A15 Cr3Ga (Pm-3n) / MS2 / average volume per atom 12.1 A^3/atom; vs measured: volume = 12.58 Å³/atom (diffraction)
TiMn$_{2}$ Laves phase / r2SCAN+D4 / average volume per atom 14.0 A^3/atom; vs measured: volume = 13.27 Å³/atom (diffraction)
Mn$_{5}$Si$_{3}$O$_{12}$ (Ia$\bar{3}$d, no. 230) / PBE+D3 (remark: D3 may have made this false) / average volume per atom 10.3 A^3/atom; vs measured: volume = 10.40 Å³/atom (diffraction)
α-Na2B4O7 (P-1) / vdW-DF-cx / average volume per atom 11.4 A^3/atom; vs measured: volume = 11.34 Å³/atom (298 K, diffraction)
hexagonal PtPb / AM05 / average volume per atom 21.9 A^3/atom; vs measured: volume = 21.49 Å³/atom (diffraction)
K2NiF4-type Ba$_{2}$ZrS$_{4}$ / optB88-vdW / average volume per atom 27.9 A^3/atom
zircon-type ScPO$_{4}$ (I4$_{1}$/amd, no. 141) / optB86b-vdW / average volume per atom 10.6 A^3/atom; vs measured: volume = 10.50 Å³/atom (diffraction)
1T-SnSe2 (P-3m1) / HSE06+D3 / average volume per atom 24.6 A^3/atom; vs measured: volume = 25.64 Å³/atom (diffraction)
Cs$_{2}$SnI$_{6}$ double perovskite / r2SCAN / average volume per atom 46.1 A^3/atom; vs measured: volume = 43.67 Å³/atom (293 K, diffraction)
rhombohedral TiF3 (R-3c) / vdW-DF3-opt2 / average volume per atom 15.0 A^3/atom; vs measured: volume = 14.53 Å³/atom (diffraction)
EuPd$_{2}$Si$_{2}$ (I4/mmm, no. 139) / r2SCAN+D4 / average volume per atom 17.6 A^3/atom
MgCu2-type CePt$_{2}$ / MS2 / average volume per atom 18.9 A^3/atom
wurtzite MgTe / revTPSS / average volume per atom 34.1 A^3/atom; vs measured: volume = 32.42 Å³/atom (diffraction)
body-centered cubic Rb / r2SCAN, at 300 K with vibrations / average volume per atom 100.1 A^3/atom; vs measured: volume = 88.23 Å³/atom (77 K, diffraction)
AlB2-type ZrB$_{2}$ / vdW-DF-cx / average volume per atom 10.2 A^3/atom; vs measured: volume = 10.18 Å³/atom (diffraction)
cubic Laves phase LuAl$_{2}$ / revPBE / average volume per atom 19.8 A^3/atom
InPS$_{4}$ (I$\bar{4}$, no. 82) / PBEsol / average volume per atom 23.9 A^3/atom; vs measured: volume = 23.87 Å³/atom (diffraction)
AgAlTe$_{2}$ (I$\bar{4}$2d, no. 122) / B3LYP / average volume per atom 32.4 A^3/atom; vs measured: volume = 29.31 Å³/atom (diffraction)
jadarite (NaLiHSiB$_{3}$O$_{8}$) / revPBE+D3 / average volume per atom 10.0 A^3/atom; vs measured: volume = 9.90 Å³/atom (298 K, diffraction)
YCu$_{2}$ (Imma, no. 74) / PBE / average volume per atom 18.1 A^3/atom; vs measured: volume = 18.07 Å³/atom (diffraction)
HoFeO3 (Pnma) / PBE+D3 / average volume per atom 11.1 A^3/atom; vs measured: volume = 11.22 Å³/atom (diffraction)
CeCoIn5 (P4/mmm) / r2SCAN / average volume per atom 23.0 A^3/atom; vs measured: volume = 22.80 Å³/atom (diffraction)
rocksalt RbCl (Fm$\bar{3}$m, no. 225) / AM05 / average volume per atom 36.9 A^3/atom; vs measured: volume = 35.63 Å³/atom (diffraction)
Ti$_{3}$GeC$_{2}$ MAX phase / MS2 / average volume per atom 12.2 A^3/atom